formula  case  method  HSE06 bandgap (10% HF exchange) [eV]  experimental value
B20 RuGe  share: 10  HSE06 with 10% exact exchange  0.29  band gap 0.15 eV (B20 cubic, ceramic, electrical resistivity)